Simulation summary

| compound | symmetry | system | observed | method | net magnetic moment μ [μB per atom] |
|---|---|---|---|---|---|
| FeCo2Ga | Fm-3m | +2.4% biaxial strain in the (001) plane, other dimensions held | unstrained FeCo2Ga (Fm-3m): saturation moment per atom 1.26 μB | optB86b-vdW | 1.25 |
| MnZn₃Te₄ (manganese zinc telluride) | #111 | +1.6% (110) biaxial strain, out-of-plane dimension fixed | - | r2SCAN+rVV10 | 0.00 |